In experiments on SrHgGeSe4 (Ama2), the band gap is 2.42 eV (powder).
Q: What does r²SCAN give for orthorhombic SrHgGeSe4 (space group Ama2, #40)?
A: The calculated min. direct gap is 1.527 eV.

Q: What does MACE-MPA-0 (machine-learned potential) give for MgCdCo2Te4 (space group I-4m2)?
A: The wavenumber of the lowest-lying optical phonon at the Brillouin zone centre (negative if imaginary) is -32.56 1/cm.